ScTa₂CN₂ [R3̄m] by revTPSS => calculated band gap 0.00 eV
Sr4SnO6 [R-3c] by HSE06 hybrid DFT => calculated band gap 4.72 eV
Sr₃LuBi₃ [Pnma] by HSE06 hybrid DFT => calculated band gap 1.50 eV
AlSbO₄ [I4₁md] by HSE06 hybrid DFT => calculated band gap 3.57 eV
ordered InSb₀.₂₅P₀.₇₅ [P4̄m2] by G0W0 with spin-orbit coupling => calculated band gap 0.59 eV
Li2Ba3Fe4As6 [C2/m] by r2SCAN meta-GGA => calculated band gap 0.09 eV
GaAlTeO₆ [Cmmm] by HSE06 hybrid DFT => calculated band gap 3.81 eV
CaIn2P2 [P63/mmc] by DD-r2SCANH with spin-orbit coupling => calculated band gap 1.31 eV
ordered Ga₀.₂Al₀.₈As [P2₁] by HSE06 hybrid DFT => calculated band gap 2.16 eV
BaSiC [P2] by HSE06 hybrid DFT => calculated band gap 1.15 eV
Ti4Be2ZnB4 [Cmmm] by DFT (PBEsol) => calculated band gap 0.00 eV
Ca2LuSnN [P4/mmm] by HSE06 hybrid DFT => calculated band gap 0.00 eV
Sb₂O(SeO₃)₂ [Imm2] by HSE06+D3 => calculated band gap 4.24 eV
Sr3Ca3SnGeS8 [R3m] by r2SCAN+rVV10 => calculated band gap 1.29 eV
Y₃SbTe₆ [C2/m] by HSE06 hybrid DFT => calculated band gap 1.54 eV
Tl₂ScInS₄ [P3̄m1] by G0W0 with spin-orbit coupling => calculated band gap 1.25 eV
ZnNiPt₂O₄ [F222] by r2SCAN+U => calculated band gap 1.52 eV
VMoO₅ [P4/nmm] by HSE06 hybrid DFT => calculated band gap 3.31 eV [measured: VMoO5 (P4/n): optical gap 0.9 eV (direct allowed extrapolation, lower of two edges, photoacoustic spectroscopy)]
HfP2O7 [P-1] by r2SCAN meta-GGA => calculated band gap 6.10 eV
LiMg6Ga2AlTe9 [C222] by r2SCAN+rVV10 => calculated band gap 0.86 eV
TlAsSe₂ [Cc] by HSE06 hybrid DFT => calculated band gap 1.20 eV
Sr2MnO4 [I4/mmm] by r2SCAN+U => calculated band gap 1.22 eV
B1 YN by HSE06 hybrid DFT => calculated band gap 1.08 eV [measured: band gap 1.5 eV]
Tl₂AgInSb₂Te₂Se₄ [P3̄m1] by HSE06 hybrid DFT => calculated band gap 0.56 eV
LiBO2 [I-42d] by DD-r2SCANH => calculated band gap 11.43 eV [measured: LiBO2 (P21/c): optical gap 7.56 eV (vacuum-UV transmission cutoff)]
MgGa₂SiP₄ [I4̄2m] by r2SCAN meta-GGA => calculated band gap 1.81 eV
BeAl₂GeN₄ [Pmn2₁] by DD-RSH-CAM with spin-orbit coupling => calculated band gap 6.02 eV
Ca₃AlN [Pm3̄m] by r2SCAN meta-GGA => calculated band gap 0.00 eV
Si2(CN2)N2 [Cc] by HSE06 hybrid DFT => calculated band gap 5.99 eV
Ca2CuN [Cmcm] by r2SCAN meta-GGA => calculated band gap 0.00 eV
GeSi₂As₃ [Cm] by r2SCAN+rVV10 => calculated band gap 0.41 eV
SrPbLa2Ni2Ru2O12 [P1] by r2SCAN meta-GGA => calculated band gap 1.05 eV